Computed values

Crystal, Space group, System, measured, Theory, Remark, Result
C40 TiSi2, -, -, -, DFT-LDA, -, lowest zone-center optical phonon frequency (negative if imaginary) 147.5 cm^-1
Ti3MoRu2, P4/mmm, lattice fixed to that of Zr3MoRu2, -, GGA-PBEsol, -, DOS within ~0.2 eV of EF 0.802 states/eV per atom
CdIn2GeSbAs3, Cm, "+1.5% uniaxial strain along [010], other dimensions held", -, HSE, -, theoretical minimum direct band gap 0.239 eV
WRh, Pmma, -, -, PET-OMAD-S (machine-learned potential), without LO-TO splitting, highest Γ-point phonon frequency 209 cm^-1
CrS, P63/mmc, -, volume = 14.81 Å³/atom (diffraction), GGA-PBEsol, not the ground state, atomic volume 13.4 A^3/atom
ZnGa2Se3S, Cm, -, -, HISS+SOC, -, K0 50 GPa
CaCdH2O2F2, Pm, -, -, r²SCAN, -, average distance d_avg from Ca to the 6 nearest atoms 2.312 Å; average distance d_avg from Cd to the 6 nearest atoms 2.303 Å
LiYTe2, P-3m1, -, -, GGA-PBEsol, -, directionally averaged long-wavelength refractive index 3.162